First-principles data

Formula; Symmetry; System; Functional; Remark; Result; expt.
BaBiBS4; C2/m; -; r2SCAN; -; volume per atom 26 Å3/atom; volume = 24.76 Å³/atom (293 K, diffraction)
Pd2Te2I3Br; Pm; -; r²SCAN+D3(BJ); -; computed energy band gap 0.0 eV; -
Ga2AlAsSe2S; Cm; -; r2SCAN; -; computed energy band gap 1.4 eV; -
tetragonal Mn3Ga; -; ε_[001] = -1%, uniaxial; r2SCAN; -; ⟨ε_⊥⟩ 0.297 %; -
Sc3AsS2; P-3m1; -; r²SCAN+SOC; -; enthalpy of formation -2.0 eV/atom; -
ordered In0.5Al0.5P0.5Sb0.5; Pmm2; at the lattice parameters of InGaPSb; HSE06; without LO-TO splitting; maximum zone-center phonon frequency (no LO-TO splitting) 387 cm^-1; -
ordered Cd0.2Zn0.8Se0.4Te0.6; R3m; ε_[1-100] = -1%, uniaxial; Stillinger-Weber (force field); -; "total energy per atom referenced to zero strain 0.603 meV per atom; uniaxial stress (tension positive) -0.729 GPa"; -
GaAl4N5; Imm2; -; mBEEF; -; computed energy band gap 3.9 eV; -
Ni3Zn3Ge; R-3m; -; HISS; -; lowest optical phonon frequency at Γ (imaginary shown as negative) 79.46 cm^-1; -
Ta4Pt; R-3m; -; PBEsol; -; computed energy band gap 0.0 eV; -
GaBNP; P3m1; at 4 GPa; PBEsol; without LO-TO splitting; maximum zone-center phonon frequency (no LO-TO splitting) 906 cm^-1; -
Cs2ZnCl4; I4/mmm; -; PET-OMat-S (machine-learned potential); -; volume per atom 33 Å3/atom; -